Simulation summary

formula, space group, system, method, calculated smallest direct gap [eV], observed
BiAl3O6, Cm, -, HSE06@PBE, 1.350, -
ordered Cd0.5Zn0.5Se, R3m, at the lattice parameters of CdZnS2, PBE+U, 0.965, "unstrained Cd0.5Zn0.5Se (alloy, F-43m): band gap 2.1 eV (experimental value quoted from Adachi's 2009 compilation)"